Computed values

compound	symmetry	system	method	remark	result	lab value
NdAuGa$_3$	I4mm, no. 107	wavelength: 300, thickness: 10	PBEsol, from the optical spectrum	-	plasma energy of the free electrons 4.35 eV	-
(20$\bar{2}$1) CrAs surface	P6$_3$/mmc, no. 194	-	r²SCAN	-	surface energy 1.46 J/m²	-
Zn2SnSiN4	Pmn21	-	TASK	-	calculated excess of the least direct gap over the band gap in TASK 0.00 eV	-
Co2Ni3	I4/mmm	-	GGA-PBEsol	-	volume 10.4 Å³ per atom	-
Y2O3	R-3c	-	HSE	-	calculated least direct gap 6.16 eV; calculated band gap with spin-orbit coupling 6.05 eV	Y2O3 (Ia-3): band gap 5.6 eV (approximate); Y2O3 (cubic, Ia-3): band gap 5.6 eV
RbMoSbO6	Imma	-	r²SCAN	-	formation energy -1.94 eV per atom	-
(10$\bar{1}$7) MnCo$_5$Al$_4$ surface	R$\bar{3}$m, no. 166	-	r²SCAN	-	surface energy 2.48 J/m²	-
RbLiO	Pnma, no. 62	-	DD-RSH-CAM with spin-orbit coupling	-	calculated band gap 5.84 eV	-
NiO	Fm$\bar{3}$m, no. 225	-	Meep, on r2SCAN+U with the gap of HSE06	-	wire-grid extinction ratio at 365 nm 0.1 dB; wire-grid transmittance at 365 nm 96 %	-
ordered Cd$_{0.2}$Zn$_{0.8}$S	P3m1, no. 156	-	r²SCAN	-	bulk modulus 73 GPa	-
(0001) ZrTa$_2$C$_2$ surface	R$\bar{3}$m, no. 166	-	r²SCAN	-	work function 4.96 eV	-
ordered InAs$_{0.25}$P$_{0.75}$	Amm2, no. 38	-	r2SCANh	-	calculated band gap 1.22 eV	-
Mg$_2$NiTa$_2$O$_8$	C2/m, no. 12	temperature: 300, grain: 50	r²SCAN	without scattering by spins	lattice thermal conductivity in its best direction at 300 K by the Boltzmann equation in r2SCAN 18.37 W/(m K); mean lattice thermal conductivity with one isotope of each element at 300 K by the Boltzmann equation in r2SCAN 10.69 W/(m K); lattice thermal conductivity along a at 300 K by the Boltzmann equation in r2SCAN 5.14 W/(m K); lattice thermal conductivity along b at 300 K by the Boltzmann equation in r2SCAN 18.37 W/(m K); lattice thermal conductivity along c at 300 K by the Boltzmann equation in r2SCAN 7.72 W/(m K)	-
(110) LaHfPd$_6$ surface	P4/mmm, no. 123	-	r²SCAN	-	work function 3.69 eV	-
Mn$_3$Co$_4$Ga	I4/mmm, no. 139	-	r²SCAN	-	largest atomic moment 3.12 μB; magnetisation 1.55 T; size of the spin polarisation at Fermi level 72 %; lead of parallel spins over the best other order 92 meV per magnetic atom	-
CaCu$_2$O$_4$	I4$_1$/a, no. 88	-	r2SCAN's bands fitted to HSE06's (with spin-orbit coupling)	-	band gap of the bands used, in HSE06 with spin-orbit coupling 2.31 eV	-
Cu2MgSiTe3S	Cm	-	r2SCAN+rVV10	-	net magnetic moment 0.00 μB per atom	-
PrZn$_2$Ga$_2$	I4/mmm, no. 139	-	r²SCAN	4f moments left out	net magnetic moment 0.00 μB per atom	-
Cu2MgSnTe4	I-4	-	r2SCAN+rVV10	-	volume 29.5 Å³ per atom	-
Ti$_8$ON$_3$	Cmmm, no. 65	-	r²SCAN	-	volume 12.2 Å³ per atom	-
Sc$_4$NiRh	I422, no. 97	-	r²SCAN	-	bulk modulus 93 GPa	-
ordered Cd$_{0.2}$Zn$_{0.8}$Se	I$\bar{4}$m2, no. 119	-	HSEsol	-	calculated band gap 2.05 eV	Cd0.2Zn0.8Se (alloy, zincblende, F-43m): band gap 2.37 eV (film, 300 K, spectroscopic ellipsometry)
Cu$_2$MgGeSe$_4$	I$\bar{4}$2m, no. 121	-	HSE	-	calculated least direct gap 1.26 eV; calculated band gap with spin-orbit coupling 1.18 eV	-
Pd$_6$BeSb$_2$	P$\bar{6}$2m, no. 189	-	Ziman's formula (on r2SCAN's electron-phonon coupling, with PBEsol's spin-orbit correction)	-	rise of the phonon-limited resistivity with temperature at 300 K in r2SCAN, with any correction for spin-orbit coupling 0.351 % per K	-